First-principles data

- indium monophosphide (InP) (P6$_{3}$/mmc): GGA-PBE crystal density 5.603 g cm⁻³, average nearest-neighbour interatomic distance 2.786 Å, a 3.884 Å, unit-cell edge length c 6.616 Å, shortest interatomic distance involving In 2.786 Å [expt.: InP (F-43m): density 4.81 g/cm³]
- Mg2 N2 Sr1 (P-3m1): GGA-PBE crystal density 3.716 g cm⁻³, average nearest-neighbour interatomic distance 2.294 Å, a 3.640 Å, unit-cell edge length c 6.398 Å, mean Sr-site bond distance (CN = 6) 2.760 Å [expt.: a = 3.622, c = 6.359 Å]
- Ir3 La1 Si2 (P6/mmm): GGA-PBEsol crystal density 12.88 g cm⁻³, average nearest-neighbour interatomic distance 2.575 Å, a 5.595 Å, unit-cell edge length c 3.669 Å, mean Ir-site bond distance (CN = 4) 2.444 Å
- Ba2 Bi1 O6 Ta1 (I4/m): DFT-LDA crystal density 8.257 g cm⁻³, average nearest-neighbour interatomic distance 2.168 Å, a 5.961 Å, unit-cell edge length c 8.610 Å, mean Ba-site bond distance (CN = 4) 2.735 Å